DFT results

r²SCAN run on Pt11Al5 in P2/m finished: atomic volume = 15 Å³ per atom
r²SCAN run on Co2Ni3 in I4/mmm finished: atomic volume = 11 Å³ per atom
r²SCAN+rVV10 run on BaS6Ta2 in C2/m finished: atomic volume = 26 Å³ per atom
r²SCAN run on K2Mo2O3(O2)4·4H2O in P-1 finished: atomic volume = 12 Å³ per atom
r²SCAN run on CsF6H3Pb in R-3 finished: atomic volume = 16 Å³ per atom
r²SCAN run on GeNbPd4 in C2/c finished: atomic volume = 15 Å³ per atom
r²SCAN run on INdO9V2 in Pbcm finished: atomic volume = 14 Å³ per atom [observed: volume 14.00 Å³/atom (100 K, diffraction)]
r²SCAN+rVV10 run on Br8K2Sn3 in C2/m finished: atomic volume = 37 Å³ per atom